DFT results

PBEsol run on CdGaSbSe in R3m, -3% biaxial strain in the (0001) plane finished: strain-induced change in total energy = 19.29 meV/atom, mean in-plane normal stress in the tension-positive convention = -3.384 GPa
PBEsol run on InAl₂P₂As in P3m1, (101̄0) in-plane biaxial strain of +1.5% finished: cell volume per atom = 23 Å³/atom
GW (G₀W₀@r2SCAN) run on SrTiF₅ in C2/c finished: calculated energy band gap = 4.9 eV
mBJ run on Ca₃PbS₄ in P4/mmm, under 2 GPa finished: calculated energy band gap = 1.7 eV
LDA run on As₂SeSCl₂ in Pm finished: cell volume per atom = 22 Å³/atom
PBEsol run on Sc₂NiSb in Amm2 (remark: without LO-TO splitting) finished: highest phonon wavenumber at q = 0 (without LO–TO splitting) = 246 cm-1
HSE06 run on LiRbTe in F4̄3m finished: calculated minimum direct band gap = 2.874 eV
r2SCAN+D3(BJ) run on chlorine (Cl) in Cmce (remark: without LO-TO splitting) finished: highest phonon wavenumber at q = 0 (without LO–TO splitting) = 499 cm-1 [measured: highest zone-centre phonon = 539 cm⁻¹ (Raman spectroscopy)]
r2SCAN+D3(BJ)-ATM run on HfNb₂Si₂C₅ in P3m1 finished: ΔH_f = -0.1 eV per atom
PET-OMat-S (machine-learned potential) run on Ag5Cu3 in P4/mmm, -0.75% uniaxial strain along [110] finished: lowest zone-center optical phonon frequency (negative if imaginary) = 45.03 cm-1
mBEEF run on Ba₂AuN in R3m finished: orientationally averaged effective hole mass (harmonic average) = 1.345 m_e
PBEsol run on LaYPd₄Al₂ in P6̄m2 finished: bulk resistivity at room temperature = 17 μΩ-cm
r2SCAN run on NbCu₅ in F4̄3m, under 6 GPa finished: density of states N(E) averaged over approximately E_F ± 0.2 eV = 0.453 states/eV per atom
LDA run on YTiF₆ in Fm3̄m finished: lowest zone-center optical phonon frequency (negative if imaginary) = -36.24 cm-1
evGW0@r2SCAN run on SrSe3 in P-421m finished: calculated energy band gap = 2.4 eV
HSE06 run on BaRu₂GeP in I4mm (remark: without LO-TO splitting) finished: highest phonon wavenumber at q = 0 (without LO–TO splitting) = 378 cm-1
LDA run on platinum silicide (PtSi) in P4/nmm finished: cell volume per atom = 14 Å³/atom [measured: PtSi (Pnma): volume = 14.79 Å³/atom (diffraction)]
HSE06 run on NbRu₅ in P6̄2m finished: calculated energy band gap = 0.0 eV
DD-RSH-CAM run on CsYSnCl₆ in P312, (0001) in-plane biaxial strain of -2.25% finished: calculated minimum direct band gap = 6.560 eV
r2SCAN run on BiSbIn₂O₆ in R3 finished: ⟨ε_∞⟩ = 4.684, long-wavelength index of refraction (isotropic average) = 2.164, birefringence (n_e − n_o) = -0.075
HISS run on BaTiAs₂ in P6₃/mmc, (0001) in-plane biaxial strain of +2.4% (remark: without LO-TO splitting) finished: highest phonon wavenumber at q = 0 (without LO–TO splitting) = 271 cm-1
PET-OMat-S (machine-learned potential) run on CsCdSbCl6 in P312 finished: ΔH_f = -1.4 eV per atom
PBEsol run on LiCuGa₂Se₄ in I4̄, uniaxial strain ε = +1.5% along [110] finished: strain-induced change in total energy = 0.956 meV/atom, uniaxial stress (+ tensile, − compressive) = 0.920 GPa
PBEsol run on TiMoPt₆ in P4/mmm finished: density of states N(E) averaged over approximately E_F ± 0.2 eV = 0.940 states/eV per atom, spin polarization ratio near the Fermi energy = 45.27 %, G_VRH = 111.8 GPa, polycrystalline Young's modulus (Hill) = 295.3 GPa, c11 = 378.3 GPa, c12 = 218.2 GPa
HSE06+D3(BJ) run on Al₄S₄TeSe in Cm, (100) in-plane biaxial strain of -3% finished: calculated energy band gap = 1.0 eV
HSE06 run on Nb₃VGa₂C₂ in P3m1 finished: density of states N(E) averaged over approximately E_F ± 0.2 eV = 0.382 states/eV per atom
HSE06 run on BaPtZn₂Si in I4mm finished: density of states N(E) averaged over approximately E_F ± 0.2 eV = 0.333 states/eV per atom, G_VRH = 29.11 GPa, polycrystalline Young's modulus (Hill) = 76.96 GPa, c11 = 112.1 GPa, c12 = 34.09 GPa, c13 = 61.71 GPa
MACE-MPA-0 (machine-learned potential) run on BaGaAlSe₄ in P4/nbm, (001) in-plane biaxial strain of +0.75% finished: strain-induced change in total energy = 0.530 meV/atom, mean in-plane normal stress in the tension-positive convention = 0.367 GPa
HSE06 run on In₅N₃As₂ in C2 (remark: doubtful: the step to a band edge, which was taken from another method's bands, may not hold here) finished: calculated energy band gap = 0.0 eV
HSE06+D3(BJ) run on Mo₂S₂SeTe in Cm, (100) in-plane biaxial strain of -2% finished: cell volume per atom = 18 Å³/atom
PET-OMat-S (machine-learned potential) run on Na3Ca3AsSb2 in P-62m finished: c44 = 24.82 GPa, Poisson's ratio from the Hill-averaged bulk and shear moduli = 0.208, longitudinal sound speed in the polycrystalline material = 4.444 km/s, polycrystalline shear wave velocity = 2.698 km/s, elastic Debye temperature θ_D = 292.9 K
r2SCAN run on ordered Sr₀.₅Ca₀.₅Cl₂ in P4/mmm (remark: doubtful: the cell and its end members may not have kept one structure) finished: energy of mixing ΔE_mix (reference states: SrCl₂ and CaCl₂, both in space group Fm3̄m) = 7.283 meV/atom